| Formula | Space group | Case | Functional | Remark | Calculated min. direct gap [eV] | experiment |
|---|---|---|---|---|---|---|
| gamma-InSe | R3m | - | r²SCAN+D3(BJ) | - | 0.831 | smallest direct gap 1.35 eV (rhombohedral) |
| In2Al2AsSb3 | P1 | - | HSE06 | - | 0.773 | - |
| aluminum(III) oxide | P21/c, No. 14 | (0 0 1) surface, film 7.5 angstroms in thickness | HSE06 | - | 4.641 | bulk Al2O3 (R-3c): band gap 8.8 eV |
| BaSn2Te3 | P-3m1, No. 164 | (10-10) surface, film 15.9 angstroms in thickness | optB88-vdW | - | 0.696 | - |
| ordered Na0.5Li0.5BeAs | P-3m1, No. 164 | - | PBEsol | - | 1.852 | - |
| CsK2At3 | P-3m1, No. 164 | (11-20) surface, film 10.4 angstroms in thickness | r2SCAN | - | 3.462 | - |
| hexagonal Na3P | P63/mmc | - | revTPSS | - | 0.597 | - |
| SrRhO6I | P312, No. 149 | (11-20) surface, film 5.2 angstroms in thickness | HISS+SOC | - | 3.399 | - |
| YAlN2 | Pna21, No. 33 | (0 1 0) surface, film 10.5 angstroms in thickness | LDA | - | 2.085 | - |
| WVO4 | I41md | (110) surface, 9.4 Å film | HSE06 | doubtful | 1.059 | - |
| ordered Mg0.25Hg0.25Zn0.5S | R3m, No. 160 | (11-20) surface, film 7.8 angstroms in thickness | HSE06 | - | 2.898 | - |
| LaScNiP2 | P63mc, No. 186 | - | HSE06 | doubtful: the gap is so narrow that the bands may be crossed or inverted | 0.501 | - |
| ordered Cd0.5Hg0.5S | - | (100) slab, thickness ≈ 10 Å, indexed as {110} in the underlying cubic cell, Se substituted for the outermost S | TASK | - | 1.745 | - |
| ScPbIO6 | P312, No. 149 | (11-20) surface, film 5.4 angstroms in thickness | HSEsol | - | 3.623 | - |
| RbCu2I3 | Pnma | - | PBEsol | - | 2.133 | - |
| CsNa2H3 | Immm, No. 71 | - | TPSS | - | 3.684 | - |
| beryllium monoxide | P63/m, No. 176 | (0001) surface, film 8.3 angstroms in thickness | PBEsol | - | 6.034 | bulk BeO (P63mc): band gap 10.6 eV |
| anti-PbCl2-type dirubidium telluride | - | (0 0 1) surface, film 10.9 angstroms in thickness | HSE06 | - | 2.295 | - |
| Al2Se3 | - | (110) film, about 7 Å thick, with Te for the outermost Se | HSE06 | - | 2.632 | - |
| CsLiTiF6 | P312, No. 149 | (11-20) surface, film 5.3 angstroms in thickness | HSE06 | - | 7.177 | - |
| LiSbS | P21/m | (100) surface, 8.8 Å film | HSE06 | - | 1.138 | - |
| Rb2TeBr4I2 | I4/m, No. 87 | (1 0 1) surface, film 6.4 angstroms in thickness | r2SCAN | - | 2.442 | - |
| LaPbO2Cl | P21/m | - | r2SCAN | - | 3.749 | - |
| ordered In0.4Al0.6P0.4As0.6 | C2, No. 5 | (1 0 0) surface, film 9.1 angstroms in thickness | HISS | - | 1.938 | - |
| MgSnGe2O6 | C2/c, No. 15 | - | HISS | - | 3.759 | - |
| Rb2HfF6 | P-3m1 | (11-20) surface, 9.1 Å film | PBEsol | - | 6.232 | - |
| SrCaSb | I4/mmm, No. 139 | - | HSE12s | - | 0.678 | - |
| Zr2N2O | C2/m, No. 12 | (1 0 0) surface, film 9.5 angstroms in thickness | r²SCAN+D3(BJ)-ATM | - | 1.743 | - |
| half-Heusler ZrPdGe | F-43m, No. 216 | (1 1 0) surface, film 8.6 angstroms in thickness | PBEsol | doubtful: the gap is so narrow that the bands may be crossed or inverted | 0.095 | - |
| Ba2Zr3O8 | C2/m, No. 12 | (1 1 0) surface, film 5.7 angstroms in thickness | HSE06 | - | 4.926 | - |
| BiSbS2I2 | Pmn21, No. 31 | 2D form, 2 monolayers | HSE06@PBE | - | 2.351 | - |
| NiBiSe | P213 | (001) surface, 6.1 Å film | HSE06 | - | 0.589 | - |